Within PET-OMat-S (machine-learned potential), AlSb (P4$_2$/mnm) is found to have an atomic volume of 32 Å3/atom. Experiment gives AlSb (F-43m) a volume of 28.86 Å³/atom (diffraction).